Computed values

According to DFT-PBEsol, CoIr2Al4 [C2/m] has a DOS near E$_{F}$ (about ±0.2 eV) of 0.679 states/eV per atom.
At the DFT (LDA) level, infinite-layer NiLaO$_{2}$ (uniaxial [001] strain of +0.8%) shows a DOS near E$_{F}$ (about ±0.2 eV) of 0.326 states/eV per atom, an average Fermi velocity of 4.692 10⁵ m/s, a spin polarization near the Fermi level of -8.63 % and a largest local spin magnetic moment μ$_{spin}$ of 0.108 Bohr magnetons.
At the LDA (VWN) level, tetragonal HgCdS$_{2}$ [#123] shows a DOS near E$_{F}$ (about ±0.2 eV) of 0.293 states/eV per atom and an average Fermi velocity of 5.295 10⁵ m/s.
According to vdW-DF3-opt1, tetragonal Al$_{5}$Co$_{4}$Ir [#123] has a DOS near E$_{F}$ (about ±0.2 eV) of 0.449 states/eV per atom.
At the mBEEF level, trigonal Sn$_{2}$TiSc$_{3}$N$_{2}$ [#156] (biaxially strained by -0.8% in the (0001) plane) shows a DOS near E$_{F}$ (about ±0.2 eV) of 0.378 states/eV per atom.
According to LAK, MnNi6Ga [P4/mmm] has a DOS near E$_{F}$ (about ±0.2 eV) of 0.425 states/eV per atom, a spin polarization near the Fermi level of -26.87 % and a largest local spin magnetic moment μ$_{spin}$ of 3.715 Bohr magnetons.
According to r2SCAN+D3(BJ), trigonal W$_{2}$TaS$_{4}$Se$_{2}$ [#156] (biaxially strained by +1.5% in the (0001) plane) has a DOS near E$_{F}$ (about ±0.2 eV) of 0.270 states/eV per atom, a strain energy E$_{s}$ of 7.138 meV per atom and an average in-plane stress (tensile positive) of 3.855 GPa.
According to DFT-PBEsol, VNb2CN2 [P-3m1] has a DOS near E$_{F}$ (about ±0.2 eV) of 0.586 states/eV per atom.
At the LDA (VWN) level, Cu2Sn [P63/mmc] shows a DOS near E$_{F}$ (about ±0.2 eV) of 0.302 states/eV per atom.
At the WC level, tetragonal MnLaGe [#129] (uniaxial [001] strain of +2%) shows a DOS near E$_{F}$ (about ±0.2 eV) of 0.774 states/eV per atom, a spin polarization near the Fermi level of -70.48 % and a largest local spin magnetic moment μ$_{spin}$ of 1.969 Bohr magnetons. In experiments on unstrained MnLaGe (P4/nmm), the ordered moment is 2.41 μB (for Mn, 280 K, neutron powder diffraction).
According to optPBE-vdW, tetragonal AlWTi$_{2}$ [#123] has a DOS near E$_{F}$ (about ±0.2 eV) of 0.619 states/eV per atom, an average Fermi velocity of 3.822 10⁵ m/s, a G$_{VRH}$ of 69.34 GPa, a VRH Young's modulus of 178.9 GPa, an elastic stiffness coefficient c$_{11}$ of 226.7 GPa and an elastic stiffness coefficient c$_{12}$ of 114.4 GPa.
According to DFT-r2SCAN, monoclinic Cu$_{3}$Ag$_{7}$ [#12] (P = 4 GPa) has a DOS near E$_{F}$ (about ±0.2 eV) of 0.252 states/eV per atom.